DFT results

PBEsol+D3 run on ordered HgS0.5Te0.5 (space group R3m) finished: mean density of states in a window of roughly ±0.2 eV centred on EF = 0.077 states/eV per atom
PBE run on Ti3Ru2Al3 (space group Pmm2), +0.8% uniaxial strain along [100] finished: a = 3.202 Å, unit-cell edge length b = 4.334 Å, c-axis lattice parameter = 8.699 Å, mass density = 5.870 g/cm^3, mean nearest-neighbour (NN) spacing = 2.627 Å, smallest first-neighbour distance of aluminum = 2.551 Å
r2SCAN run on TiSiC2 (space group P63mc) finished: electron effective mass = 0.40 m₀
PBEsol run on LiNbO3 (space group P21/c), +3% [010] uniaxial strain, lateral dimensions fixed (remark: doubtful) finished: hole effective mass (harmonic mean over directions) = 4.308 m₀
PBEsol run on SnMoS2Se2, sheet finished: E_vac − EF = 5.43 eV
PET-OMAD-S (machine-learned potential) run on InGaAl2P4 (space group Pmm2) finished: ΔHf = -0.43 eV atom⁻¹
PBEsol run on As2CoMnNa2 (space group P-4m2), +1.6% (110) biaxial strain (remark: doubtful) finished: lattice strain Δd/d0 of the (110) planes = -0.605 %
MACE-MPA-0 (machine-learned potential) run on Si2TaTi (space group Pmm2) (remark: without LO-TO splitting) finished: highest-frequency Γ mode without LO–TO splitting = 345 1/cm
PET-OMat-S (machine-learned potential) run on Ba3ZrHf2O9 (space group P4/mmm), -0.5% biaxial strain in the (001) plane finished: V/N = 14.8 A^3/atom
PBE run on Cu3O12Ti4Y (space group Im-3), +1.6% [111] uniaxial strain, lateral dimensions fixed (remark: doubtful: the average over energy may be far from the value at the Fermi level itself, and can even change the other way) finished: spin polarization near the Fermi level = -74.24 %
PBE run on M-O4TaY (remark: doubtful: it includes the strain energy of another functional's geometry) finished: ΔHf = -3.31 eV atom⁻¹; vs expt.: formation enthalpy -2067 kJ/mol (powder, 298 K, oxide melt solution calorimetry)
PBE run on NbP2V (space group Imm2), -1.5% (001) biaxial strain finished: theoretical energy band gap = 0.00 eV
PBE run on CaCdS8Zn6 (space group P-42m) finished: hole effective mass (harmonic mean over directions) = 0.508 m₀, Voigt–Reuss–Hill shear modulus = 21.46 GPa, modulus of elasticity (Hill average) = 57.70 GPa, stiffness matrix element C11 = 82.01 GPa, stiffness matrix element C12 = 51.99 GPa
PBE run on ordered Sc0.5In0.5N (space group P4/nmm) (remark: doubtful) finished: static dielectric constant κ = 54.7
HSE06@PBE run on ordered Ga0.75Al0.25N (space group Cm), +3% biaxial strain in (100), no Poisson relaxation finished: theoretical energy band gap = 2.93 eV; vs expt.: Ga0.75Al0.25N (alloy): optical gap 4.2 eV (film, nanostructure, 10 K, approximate absorption edge, waveguide layer in GaN quantum dot heterostructure, photoluminescence excitation)
PET-OMat-S (machine-learned potential) run on LiNiO2 (space group Fddd) finished: V/N = 8.6 A^3/atom
revPBE run on C5Ge3Nb2 (space group R3m) finished: ΔHf = 0.41 eV atom⁻¹
PBE+D3 run on ordered Ga0.6Al0.4P0.4Sb0.6 (space group Imm2) finished: compression modulus = 59 GPa
PBE run on ordered Ba0.5Sr0.5HfO3 (space group Fm-3m) finished: electron effective mass = 0.46 m₀
PBE run on N4Nb3Zr (space group R-3m), under 6 GPa pressure finished: relative volume change = -1.952 %
LDA run on HfO9Sr3TiZr (space group Amm2), under 3 GPa pressure finished: V/N = 12.7 A^3/atom
r2SCAN run on O9RuSr3TiZr (space group P3m1), uniaxial strain ∥ [0001]: -2.4% finished: mean density of states in a window of roughly ±0.4 eV centred on EF = 0.155 states/eV per atom, spin polarization near the Fermi level = -99.01 %, largest local magnetic moment (spin contribution) = 1.110 Bohr magnetons
SevenNet-l3i5 (machine-learned potential) run on CoNiPd2 (space group Cm) finished: ΔHf = 0.04 eV atom⁻¹
AM05 run on AlGaNP (space group Pmm2), +2% biaxial strain in (001), no Poisson relaxation (remark: doubtful) finished: mean density of states in a window of roughly ±0.2 eV centred on EF = 0.030 states/eV per atom